- ZnMgO₂ (space group P3m1), P3m1 ordered phase, 38% dissimilar pairs: PBE (remark: doubtful: it includes the strain energy of another functional's geometry) formation energy per atom -1.94 eV atom⁻¹
- Mn3Fe2SiC (space group Cmcm): PBE volume per atom 10.3 Å³/atom
- ZrNbSi₂O₈ (space group I4̄m2), +3% biaxial (110) strain at constant perpendicular cell length: PBEsol (remark: doubtful) strain energy 29.19 meV atom⁻¹
- monoclinic CoGe, (001) plane strained biaxially by -1.6%: PBEsol volume per atom 12.6 Å³/atom
- Al₂Ga₃Y₂N₇ (space group R3m): PBE computed band gap 0.86 eV
- orthorhombic Co₂P, (100) plane strained biaxially by -1.2%: PET-OMat-S (machine-learned potential) volume per atom 10.6 Å³/atom [observed: unstrained Co2P (Pnma): volume 10.92 Å³/atom (diffraction)]
- SiGe (space group P63/mmc): TPSS DOS within ~0.2 eV of EF 0.367 states/eV per atom, mean magnitude of the group velocity on the Fermi surface 11.37 10⁵ m/s
- SnTiPb₂O₆ (space group Pmm2), (001) plane strained biaxially by +1.2%: PBEsol computed minimum direct band gap 2.071 eV
- Ni6AuCu2Sn3 (space group P-3m1), +2% biaxial strain in the (0001) plane: PBE DOS within ~0.4 eV of EF 0.556 states/eV per atom
- NbBiLi₂O₆ (space group R3): PBEsol volume per atom 11.0 Å³/atom
- Ag₄NaCl₅ (space group C2/m): GFN1-xTB (tight binding) average electron effective mass 2.76 m0
- ZnMgF₄ (space group I4₁/amd): LDA (remark: doubtful: it includes the strain energy of another functional's geometry) formation energy per atom -2.99 eV atom⁻¹
- Al₄GaInN₆ (space group Cm), -3% biaxial (010) strain at constant perpendicular cell length: PET-MAD-S 1.6 (machine-learned potential) strain energy 30.28 meV atom⁻¹, ⟨σ∥⟩ (tension positive) -15.03 GPa
- Zr₂HfN₃ (space group P3̄m1), [0001] axis strained uniaxially by +0.75%: CHGNet 0.3.0 (machine-learned potential) volume per atom 12.1 Å³/atom
- Nb₂Ta₂TiN₅ (space group C2/m): PBE DOS within ~0.2 eV of EF 0.348 states/eV per atom
- FeCa₂O₃Cl, 2D slab, in-plane εxx = εyy = +1%: r²SCAN vacuum work function 4.61 eV
- Ag₅Hf (space group F4̄3m), at 10 gigapascals: PBE DOS within ~0.2 eV of EF 0.607 states/eV per atom
- KAgGeF6 (space group F-43m), on the lattice of KAgSiF6: PBE (remark: without LO-TO splitting) top zone-centre optical mode 583 cm-1
- CoFeB₂ (space group P2₁/m): LDA magnetic moment 0.27 μ_B/atom
- Be₂CsBO₃F₂ (space group R32): GW (G0W0@PBE) computed band gap 8.70 eV [observed: optical gap 8.23 eV (UV absorption edge)]
- Mo₂TiHfC₄ (space group C2/m), [010] axis strained uniaxially by -1%: vdW-DF2 DOS within ~0.2 eV of EF 0.320 states/eV per atom
- SnZrPb₂O₆ (space group P4mm): HSE06@PBE computed minimum direct band gap 3.711 eV
- Ge: HSE06 computed minimum direct band gap 0.300 eV
- Mo₃WSe₈ (space group P6̄m2): r2SCAN+D3(BJ) lowest ω_opt(Γ) (< 0 if imaginary) 16.77 cm-1, mean electronic dielectric constant ε∞ 12.71, n∞ (orientational average) 3.565